Compound, Symmetry, System, Theory, Remark, Result, lab value
Y2Sc2In2GaN7, "Imm2, orthorhombic", -, r2SCAN, -, "relative permittivity εr (electronic contribution, averaged over directions) 8.668; long-wavelength index of refraction (isotropic average) 2.944", -
indium gallium antimonide (InGaSb2), "Cm, monoclinic", -, PBEsol, -, DOS near EF (about ±0.2 eV) 0.394 states/eV per atom; mean magnitude of the group velocity on the Fermi surface 9.065 10⁵ m/s, -
LaPt5, P6/mmm, -, r2SCAN, doubtful: it includes the strain energy of another functional's geometry, formation enthalpy -0.84 eV per atom, -
indium telluride (In2Te3), "R-3m, rhombohedral", "two-dimensional crystal, 2 ML", r²SCAN+rVV10, -, calculated band-gap energy 0.00 eV, "bulk In2Te3 (α, F-43m): band gap 1.2 eV (0 K)"
Heusler FeCo2Ge(110) surface, -, 4.0 Å slab, PBEsol, -, γ_surf 1.97 J/m^2, -
scandium gallium oxide (ScGaO3), "R3c, rhombohedral", "(11-20) surface, 10.5 Å slab", PBE, -, mean nearest-neighbour (NN) spacing 1.946 angstrom; height difference between the highest and lowest nuclei in the film 9.793 angstrom; minimum nearest-neighbour distance 1.818 angstrom, -
TiSi4C5, R3m, "Sb substituting for Si (site 2 of 4), 1 in 16", PET-OMat-S (machine-learned potential), -, ΔE_sub 2.79 eV, -
intermetallic Co3Ir, "P6_3/mmc, hexagonal", -, r²SCAN+rVV10, -, DOS near EF (about ±0.2 eV) 0.813 states/eV per atom; DOS spin polarization near EF -52.64 %; maximum site-projected spin moment 1.960 μ_B, -
strontium scandium tin silicide (SrScSn2Si2), "Amm2, orthorhombic", -, PBEsol, -, a-axis length 6.371 angstrom; length of lattice vector b 4.206 angstrom; lattice parameter c 10.18 angstrom; volumetric mass density 5.188 g/cm^3; mean nearest-neighbour (NN) spacing 2.876 angstrom; minimum nearest-neighbour distance 2.843 angstrom, -
intermetallic CoIr2, "C2/c, monoclinic", -, PBEsol, -, minimum nearest-neighbour distance 2.564 angstrom, -
sapphire (Al2O3), -, "(0001) surface, 4.4 Å slab", HSE06@PBE, -, electron affinity (EA) 1.89 eV, Al2O3 (amorphous): electron affinity 3 eV
AlPb, C2/m, "(100) surface, 10.6 Å film", PBE, -, DOS near EF (about ±0.2 eV) 0.587 states/eV per atom, -
rock-salt YN(110) surface, "Fm-3m, cubic", 6.9 Å slab, PBEsol, -, ionization energy 2.92 eV, -
yttrium scandium aluminum oxide (Y2ScAlO6), "R3, rhombohedral", -, MACE-MPA-0 (machine-learned potential), -, compression modulus 138 GPa, -
Cd2SeTe, P3m1, -, LDA, -, calculated band-gap energy 0.00 eV, -
anatase-type SnO2(001) surface, -, 20.8 Å slab, HSE06, "doubtful: the step to a band edge, which was taken from another method's bands, may not hold here", calculated smallest valence-to-conduction band gap at the same k-point 1.375 eV, bulk SnO2 (P42/mnm): band gap 3.64 eV
intermetallic LaCo2Ni2Zn, "Ama2, orthorhombic", -, SCAN, -, DOS near EF (about ±0.4 eV) 0.690 states/eV per atom; DOS spin polarization near EF -44.31 %; maximum site-projected spin moment 1.545 μ_B, -
GeSiC2, "P3m1, trigonal", "N_C (next to 3 Si), 1 out of 18", LDA, -, calculated largest Eg near the Fermi energy 1.278 eV; calculated energy gap between occupied and unoccupied states 0.000 eV, -
Ga8As7S, P-4m2, far pair, SevenNet-0+D3(BJ) (machine-learned potential), -, binding energy Eb of the defect pair (negative for attraction) 0.104 eV, -
lonsdaleite (C), "P6_3/mmc, hexagonal", -, PBE, -, atomic volume 5.7 Å³ per atom, volume 5.56 Å³/atom (diffraction)
In4AlGaN6, Cm, -, r²SCAN+rVV10, -, hole eff. mass (directional harmonic avg.) 0.275 m0; mixing energy relative to In2GaN3 and In2AlN3 in the Cmc21 structure 0.983 meV/atom, -
In2CO(11-20) surface, "P3m1, trigonal", 5.6 Å slab, PBEsol, doubtful: it includes the strain energy of another functional's geometry, γ_surf 1.15 J/m^2, -
strontium aluminum oxide (SrAl4O7), "C2/c, monoclinic", "neutral Sr_i, 24-atom supercell, referenced to the pure elements", r2SCAN, doubtful: it includes the strain energy of another functional's geometry, energy of formation 2.51 eV, -
rock-salt NaF(001) surface, "Fm-3m, cubic", 4.7 Å slab, PBEsol, -, electron affinity (EA) 1.11 eV, -
CsCl-type RuAl(110) surface, -, 6.4 Å slab, PBE, -, DOS near EF (about ±0.2 eV) 0.983 states/eV per atom, -
GaS, -, sheet, HSE06@PBE, -, calculated band-gap energy 3.34 eV, -
Ga4TeSe2S, "P2/m, monoclinic", -, PBE+D3(BJ), -, formation enthalpy -0.52 eV per atom, -
hafnium zirconium oxide (HfZrO4), "Pmmn, orthorhombic", "(100) surface, 5.4 Å slab", PBE0@PBE, -, calculated band-gap energy 5.06 eV, -
NiSi2P3, -, "thin (010)-oriented layer, ca. 11 Å thick, in the ordered crystal's own setting, outermost P sites occupied by As", PBEsol, -, DOS near EF (about ±0.2 eV) 0.431 states/eV per atom, -
WMo, Cmmm, "(100) surface, 6.4 Å film", rev-vdW-DF2, -, work function φ 4.29 eV, -
A15 Ta3Sn, -, -, SevenNet-l3i5 (machine-learned potential), -, formation enthalpy -0.04 eV per atom, -
strontium copper oxide (Sr2CuO3), "Immm, orthorhombic", "(100) surface, 3.6 Å slab", PBEsol, -, DOS near EF (about ±0.2 eV) 0.440 states/eV per atom, -